Benchmark for Sr3Co2O6 (R-3c)

Net moment. Measurements give 0.4091 μB (saturation moment per atom, powder, in a saturating field, SQUID magnetometry). Calculations give 0 μB/atom with r²SCAN+U.